DFT results

Within PET-MAD-S 1.6 (machine-learned potential), cubic PtSi (P213, #198) is found to have a lowest optical phonon at the zone centre (negative if imaginary) of 48.99 cm⁻¹.
tetragonal Li2CrF6 (P42/mnm, #136) (+1% uniaxial strain along [001]) was studied in GGA-PBEsol, where its magnetic moment equals 0.22 μB per atom.
triclinic Na5Cr2Ni4O12 (P-1, #2) was studied in r²SCAN, where its largest spin moment on one atom equals 2.340 μB.
Within rev-vdW-DF2, monoclinic ordered AlP0.5As0.5 (Cm, #8) (+1% uniaxial strain along [100]) (remark: doubtful: it includes the strain energy of another functional's geometry) is found to have an energy relative to the unstrained cell of 0.042 meV/atom.
Within GGA-PBEsol, monoclinic CoNi7Si3Ge (Pm, #6) (-1.2% uniaxial strain along [001]) is found to have a lattice constant a of 4.969 Å, a lattice constant b of 3.716 Å, a lattice constant c of 6.985 Å, a density of 8.068 g/cm³, a mean distance to the nearest neighbour of 2.299 Å and a shortest distance from Co to its first shell of neighbours of 2.250 Å.
Within DFT-LDA, FeNiB2 (Amm2) is found to have a density of states within about 0.2 eV of the Fermi level of 0.501 states/eV per atom, a mean Fermi velocity of 2.300 10⁵ m/s, a spin polarisation near the Fermi level of -8.13 % and a largest spin moment on one atom of 0.458 μB.
tetragonal ScPb2NbO6 (P4/mmm, #123) was studied in GGA-PBEsol (remark: doubtful), where its hole mass (harmonic mean over directions) equals 0.441 m_e.
In experiments on SrTiO3 (Pm-3m), the volume is 11.91 Å³/atom (diffraction). Within MACE-MPA-0 (machine-learned potential), orthorhombic SrTiO3 (Amm2, #38) is found to have a volume of 12.4 Å³ per atom.
monoclinic NaOH was studied in PW91, where its electron effective mass equals 0.48 electron masses.
Within HSE06@PBE, InGaAlN3 (P3m1) (+2.4% uniaxial strain along [0001]) is found to have a calculated smallest direct gap of 1.345 eV.
Cd4Hg2SSe5 (P3m1) was studied in DFT-LDA, where its calculated band gap equals 0.00 eV.
monoclinic CSi3O8 (C2/m, #12) was studied in HSE, where its calculated band gap equals 4.92 eV.